As measured, Ti3Cu4 (I4/mmm) has an ordered moment of 0.17 μB (single crystal, for Ti, 5 K, single-crystal neutron diffraction). At the r2SCAN level, tetragonal Ti₃Cu₄ [I4/mmm] shows an electronic density of states near the Fermi level (within about 0.2 eV) of 0.395 states/eV per atom, a spin polarization near the Fermi level of -6.93 % and a maximum local spin moment of 0.405 Bohr magnetons.

At the revTPSS level, anti-CdI2-type dititanium oxide (+6.75% shear strain between [0001] and [1-100]) shows an electronic density of states near the Fermi level (within about 0.2 eV) of 0.376 states/eV per atom and a ⟨v_F⟩ of 3.768 10⁵ m/s.

According to r2SCAN, hexagonal YbPt₅ [P6/mmm] (+0.8% uniaxial strain along [0001]) (remark: doubtful: two programs disagree under PBEsol) has an electronic density of states near the Fermi level (within about 0.2 eV) of 0.565 states/eV per atom.

According to BLYP, orthorhombic Sr₂Ni₂SiGe₅ [Amm2] has an electronic density of states near the Fermi level (within about 0.2 eV) of 0.370 states/eV per atom.

At the r2SCAN+SOC level, tetragonal Sr₂IrPt₃Tl₄ [P4̄m2] shows an electronic density of states near the Fermi level (within about 0.2 eV) of 0.446 states/eV per atom.

At the r2SCAN level, Y2AuMg [Fm-3m] (-1% biaxial strain in the (111) plane) shows an electronic density of states near the Fermi level (within about 0.2 eV) of 0.687 states/eV per atom, a ⟨v_F⟩ of 4.166 10⁵ m/s, a strain energy per atom of 2.032 meV/atom and a mean in-plane normal stress in the tension-positive convention of -1.331 GPa.

At the HSE06 level, tetragonal Cu₂NiAl₃ [P4/mmm] (on the lattice of Ru2NiAl3) shows an electronic density of states near the Fermi level (within about 0.2 eV) of 0.154 states/eV per atom.

According to r2SCAN+rVV10, SrZn2Sb2 [P-3m1] has an electronic density of states near the Fermi level (within about 0.2 eV) of 0.023 states/eV per atom.

At the r2SCAN level, tetragonal WMoGeSi₃ [P4mm] (+0.75% biaxial strain in the (001) plane) shows an electronic density of states near the Fermi level (within about 0.2 eV) of 0.077 states/eV per atom, a strain energy per atom of 2.282 meV/atom and a mean in-plane normal stress in the tension-positive convention of 3.581 GPa.

According to rev-vdW-DF2, trigonal Hf₂SnS₅Te [P3m1] (+1.5% biaxial strain in the (0001) plane) has an electronic density of states near the Fermi level (within about 0.2 eV) of 0.135 states/eV per atom, a strain energy per atom of 3.791 meV/atom and a mean in-plane normal stress in the tension-positive convention of 1.841 GPa.

According to LDA, trigonal Nb₂Mo₂CN₃ [P3m1] (at 1.5 GPa) has an electronic density of states near the Fermi level (within about 0.2 eV) of 0.414 states/eV per atom.

At the LDA level, cubic Zr₃Pd [Pm3̄n] shows an electronic density of states near the Fermi level (within about 0.2 eV) of 1.268 states/eV per atom.

According to LDA, orthorhombic Y₂Ni₂Al [Immm] has an electronic density of states near the Fermi level (within about 0.2 eV) of 0.783 states/eV per atom.

According to TPSS, VZrCN [R3m] (-1% uniaxial strain along [0001]) has an electronic density of states near the Fermi level (within about 0.2 eV) of 0.461 states/eV per atom, a ⟨v_F⟩ of 3.968 10⁵ m/s, a strain energy per atom of 1.345 meV/atom and a uniaxial stress σ (positive in tension) of -3.977 GPa.

According to LDA, tetragonal CrAl₃ [I4/mmm] (remark: not the ground state) has an electronic density of states near the Fermi level (within about 0.2 eV) of 0.609 states/eV per atom, a spin polarization near the Fermi level of 28.95 %, a maximum local spin moment of 1.740 Bohr magnetons, a magnetocrystalline anisotropy energy (positive for an easy axis) of 0.014 meV/atom, a magneto-crystalline anisotropy energy (MAE) per volume (positive values favour an easy axis) of 0.157 MJ/m³ and an orbital magnetic moment μ_L of the most magnetic species of 0.003 Bohr magnetons.

At the HSE06 level, NiAs-type niobium monosulfide (started as NiAs type) shows an electronic density of states near the Fermi level (within about 0.2 eV) of 0.509 states/eV per atom and a ⟨v_F⟩ of 7.296 10⁵ m/s.

According to LDA, tetragonal Ca₃Ag₂In [P4/mmm] (remark: doubtful) has an electronic density of states near the Fermi level (within about 0.2 eV) of 0.654 states/eV per atom.

According to LDA, monoclinic Ge₂SnSe₂Te₂ [C2/m] (on the lattice of Ge2PtSe2Te2) has an electronic density of states near the Fermi level (within about 0.2 eV) of 0.364 states/eV per atom.

According to MN15-L, CoAg3 [Pm-3m] has an electronic density of states near the Fermi level (within about 0.2 eV) of 0.364 states/eV per atom and a maximum local spin moment of 2.228 Bohr magnetons.

According to r2SCAN, orthorhombic NbMoAgAl₅ [Pmm2] has an electronic density of states near the Fermi level (within about 0.2 eV) of 0.312 states/eV per atom.

According to mBEEF, orthorhombic LaFeCuAl₅ [Imm2] has an electronic density of states near the Fermi level (within about 0.2 eV) of 0.484 states/eV per atom.

According to SCAN+rVV10, rhombohedral NiCd₆ [R3̄m] has an electronic density of states near the Fermi level (within about 0.2 eV) of 0.258 states/eV per atom.

According to r2SCAN+SOC, WNb2S3Se3 [P3m1] has an electronic density of states near the Fermi level (within about 0.2 eV) of 0.532 states/eV per atom.

According to LDA, tetragonal W₂RuNi [P4/mmm] has an electronic density of states near the Fermi level (within about 0.2 eV) of 0.538 states/eV per atom and a ⟨v_F⟩ of 5.102 10⁵ m/s.

At the PBEsol level, monoclinic BaTi₂AlO₆ [Cm] (-1% uniaxial strain along [001]) shows an electronic density of states near the Fermi level (within about 0.2 eV) of 0.305 states/eV per atom, a spin polarization near the Fermi level of 74.72 %, a maximum local spin moment of 0.508 Bohr magnetons, a strain energy per atom of 1.069 meV/atom and a uniaxial stress σ (positive in tension) of -2.916 GPa.

At the r2SCAN level, tetragonal Sr₂Ti₂Bi₂OF₂ [I4/mmm] shows an electronic density of states near the Fermi level (within about 0.2 eV) of 0.398 states/eV per atom.

According to optPBE-vdW, W4CuAgGa2 [Pm] (+1.5% biaxial strain in the (001) plane) has an electronic density of states near the Fermi level (within about 0.2 eV) of 0.445 states/eV per atom.

According to r2SCAN, cubic Ta₃Os [Pm3̄n] (+0.75% uniaxial strain along [110]) has an electronic density of states near the Fermi level (within about 0.2 eV) of 0.562 states/eV per atom, a strain energy per atom of 0.799 meV/atom and a uniaxial stress σ (positive in tension) of 1.991 GPa.

At the r2SCAN level, rhombohedral SnGe₃ [R3m] (at 1.5 GPa) shows an electronic density of states near the Fermi level (within about 0.2 eV) of 0.031 states/eV per atom.

According to AM05, Ta3W2Mo3 [Imm2] (+1% biaxial strain in the (010) plane) has an electronic density of states near the Fermi level (within about 0.2 eV) of 0.533 states/eV per atom.

According to HSE06, tetragonal BaMg₂LaFe [P4/mmm] has an electronic density of states near the Fermi level (within about 0.2 eV) of 0.488 states/eV per atom.

At the vdW-DF level, trigonal Ti₂Ru [P3̄m1] shows an electronic density of states near the Fermi level (within about 0.2 eV) of 0.966 states/eV per atom, a spin polarization near the Fermi level of -3.73 % and a maximum local spin moment of 0.899 Bohr magnetons.